DFT results

When Cs2W3O9(TeO3) (space group P63) is calculated with BEEF-vdW, the volume is 17.4 Å³ per atom. Experiment gives it a volume of 16.03 Å³/atom (296 K, diffraction). When Ba₃P₃O₁₀Cl (space group Pca2₁, #29) is calculated with B3LYP, the volume is 17.5 Å³ per atom. Experimentally, it has a volume of 16.64 Å³/atom (293 K, diffraction). We ran r2SCAN+D3 on Bi2ZnB2O7 (space group Pba2) and found that its volume is 12.0 Å³ per atom. In experiments on it, the volume is 12.13 Å³/atom (293 K, diffraction). When rock-salt YbSe (space group Fm-3m) is calculated with r2SCAN-L, the volume is 24.9 Å³ per atom. When YbSe (Fm-3m) is measured, the volume is 22.67 Å³/atom (diffraction). When WCl₄ (tungsten(IV) chloride) (space group C2/m, #12) is calculated with vdW-DF-cx, the volume is 23.4 Å³ per atom. When cubic tricopper nitride is calculated with BEEF-vdW, the volume is 14.4 Å³ per atom. Measurements on it find a volume of 13.87 Å³/atom (diffraction). When CaCu5-type lanthanum pentanickel is calculated with r2SCAN, at 300 K with vibrations, the volume is 14.1 Å³ per atom. When LaNi5 (P6/mmm) is measured, the volume is 14.42 Å³/atom (diffraction). We ran PBE+D3 on LaTe₃ (lanthanum tritelluride) (space group Cmcm, #63) and found that its volume is 31.1 Å³ per atom. We ran DFT-PBE on C15 Ru₂La (space group Fd3̄m, #227) and found that its volume is 19.1 Å³ per atom. Experimentally, Ru2La (Fd-3m) has a volume of 19.10 Å³/atom (diffraction). When Pb2O3 (space group P21/c) is calculated with rVV10, the volume is 16.2 Å³ per atom. In experiments on it, the volume is 15.28 Å³/atom (diffraction). We ran optB88-vdW on α-tristrontium phosphate and found that its volume is 12.9 Å³ per atom. In the lab, it shows a volume of 12.76 Å³/atom (300 K, diffraction). When MnCo₂Ge (space group Fm3̄m, #225) is calculated with PET-OMat (a learned potential that was trained on PBE), at its own relaxed structure and not DFT's, the volume is 11.8 Å³ per atom. We ran DFT-PBEsol on Pb2VO2(SeO3)2Cl (space group P21) and found that its volume is 15.6 Å³ per atom. In the lab, it shows a volume of 15.75 Å³/atom (293 K, diffraction). We ran vdW-DF-cx on MnPS₃ (manganese thiophosphate) (space group C2/m, #12) and found that its volume is 19.8 Å³ per atom. When ScCl3 (space group R-3) is calculated with optB88-vdW, the volume is 25.6 Å³ per atom. Measurements on it find a volume of 26.11 Å³/atom (293 K, diffraction). When chalcopyrite-type zinc silicon diphosphide is calculated with vdW-DF-cx, the volume is 18.9 Å³ per atom. We ran PBE0 on SrAl₂O₄ (strontium monoaluminate) (space group P2₁, #4) and found that its volume is 13.7 Å³ per atom. In the lab, it shows a volume of 13.71 Å³/atom (diffraction). When LiSrAl₃N₄ (strontium lithium aluminum nitride) (space group P1̄, #2) is calculated with DFT-PBE, the volume is 11.7 Å³ per atom. When PtAs2 (space group Pa-3) is calculated with DFT-PBE, the volume is 18.5 Å³ per atom. In the lab, it shows a volume of 17.70 Å³/atom (diffraction). When GdAlO3 perovskite (space group Pnma) is calculated with DFT-r2SCAN, the volume is 10.4 Å³ per atom. Experimentally, it has a volume of 10.38 Å³/atom (295 K, diffraction). When half-Heusler NiMnSb (space group F4̄3m, #216) is calculated with rVV10, the volume is 17.6 Å³ per atom. Measurements on it find a volume of 17.35 Å³/atom (diffraction). We ran vdW-DF2 on zincblende copper monoiodide and found that its volume is 31.4 Å³ per atom. Experimentally, CuI (F-43m) has a volume of 29.08 Å³/atom (diffraction). When bromargyrite (silver monobromide) is calculated with OFR2, the volume is 23.1 Å³ per atom. Measurements on it find a volume of 24.04 Å³/atom (diffraction). We ran PBE+U on spinel V₂CuS₄ and found that its volume is 17.9 Å³ per atom.